M'-TaYO<sub>4</sub>, (100) biaxial strain, ε<sub>∥</sub> = +3%, ε<sub>⊥</sub> = 0 | GGA-PBEsol | effective mass of electrons 1.92 mₑ
BaSr2Pb3O9 (space group P-3m1), on the lattice of BaSr2Ti3O9 | HSE | theoretical minimum direct energy gap 2.381 eV
NaNbO2 (space group R-3m) | PW91 | theoretical band gap 0.00 eV
Sn<sub>2</sub>CuCo (space group P-6m2), [11-20] axis strained uniaxially by -2% | GGA-PBE | N(E) within ~0.2 eV of E<sub>F</sub> 0.767 states/eV per atom | energy relative to the unstrained structure 1.524 meV per atom | uniaxial tensile stress (negative in compression) -1.259 GPa
SrBeS4 (space group P21/c) | GGA-PBE | harmonic average of the effective mass of holes over crystal directions 0.859 mₑ
beta-Ge<sub>3</sub>N<sub>4</sub> (space group P6<sub>3</sub>/m) | PBE0@PBE | theoretical minimum direct energy gap 4.014 eV
Al<sub>2</sub>In (space group P-3m1) | PET-MAD-S 1.6 (machine-learned potential) | bulk modulus K 66 GPa
TiO<sub>2</sub> (space group Fd-3m), (110) plane strained biaxially by -0.75% | PET-OMAD-S (machine-learned potential) | average volume per atom 24.0 Å^3/atom [measured: unstrained TiO2 (P42/mnm): volume = 10.39 Å³/atom (300 K, diffraction)]
ZrV2 (space group I4/mmm) | PET-OMat-S (machine-learned potential) | E<sub>form</sub> 0.09 eV/atom
alpha-PbO2-type SnO<sub>2</sub> | r²SCAN+rVV10 (remark: doubtful) | harmonic average of the effective mass of holes over crystal directions 2.186 mₑ
ordered Zr<sub>0.5</sub>Ti<sub>0.5</sub>WSi<sub>2</sub> (space group Pm), (001) plane strained biaxially by -1.5% | GGA-PBE | average volume per atom 15.0 Å^3/atom
In<sub>2</sub>O<sub>3</sub> (space group Pbca), (001) plane strained biaxially by -3% | PET-MAD-S 1.6 (machine-learned potential) | energy relative to the unstrained structure 18.56 meV per atom | mean in-plane stress σ<sub>∥</sub> (positive = tensile) -7.916 GPa
ordered Zn<sub>0.5</sub>Cd<sub>0.5</sub>PS<sub>3</sub>, atomically thin sheet | GGA-PBE | effective mass of electrons 0.26 mₑ
InGa2PAs2 (space group Imm2) | HSE06@PBE | theoretical band gap 0.91 eV
InSc<sub>5</sub>N<sub>6</sub> (space group C2/m), (001) plane strained biaxially by +1% | PET-MAD-S 1.6+D3(BJ) (machine-learned potential) | energy relative to the unstrained structure 2.925 meV per atom | mean in-plane stress σ<sub>∥</sub> (positive = tensile) 4.014 GPa
Zn2STe (space group R3m) | Stillinger-Weber (force field) | lowest Γ-point phonon frequency excluding acoustic modes (imaginary reported as negative) 84.83 cm-1